Simulation summary

crystal  space group  case  functional  result  experimental value
double perovskite Ba2FeWO6  Fm-3m  -  r²SCAN  max. atomic moment 3.65 μ_B; μ_0M 0.35 T; magnitude of the spin polarization at the Fermi level 100 %  Ba2FeWO6 (I4/m): ordered moment 3.49 μB (for Fe, 10 K, neutron powder diffraction)
ilmenite-type KSbO3  -  -  optB86b-vdW  D_calc 4.45 g/cm3; decomposition energy (negative if stable) -83 meV atom⁻¹  -
Sc3GaO (scandium gallium oxide)  Pm-3m  -  r²SCAN  bulk modulus B 113 GPa  -
Pd3Se2 (palladium selenide)  R32  -  r²SCAN  modulus of rigidity (G) 33 GPa; tensile modulus 89 GPa  -
Tl5Cd2Te5 (thallium cadmium telluride)  C2/m  -  r2SCAN+rVV10  ΔE_f -0.35 eV atom⁻¹  -
BaCa2O3 (barium calcium oxide)  P-3m1  temperature: 300  HSE  BTE-calculated κ_latt in the direction of easiest heat flow at 300 K (DFT-HSE06) 4.12 W/(m·K); isotropic average of κ_l at 300 K in the absence of isotopic disorder (HSE06 Boltzmann transport calculation) 3.86 W/(m·K); τ_4ph⁻¹/τ_tot⁻¹ for heat-carrying phonons at T = 300 K (HSE06, Boltzmann equation) 10.4 %; MFP below which phonons contribute 50% of κ_lat at 300 K (HSE06, BTE) 8.5 nm; lattice thermal conductivity along the a axis at 300 K from the Boltzmann transport equation with HSE06 4.12 W/(m·K); phononic thermal conductivity κ_ph parallel to the crystallographic b axis at 300 K from the BTE at the HSE06 level 4.12 W/(m·K)  -
CdZnSeS  R3m  -  strained cells' stresses (r2SCAN+rVV10)  longitudinal elastic constant supplied to AMSET 91 GPa  -
Rb5GdMo4O16  P2/m  -  r2SCAN+U  modulus of rigidity (G) 18 GPa; tensile modulus 46 GPa  -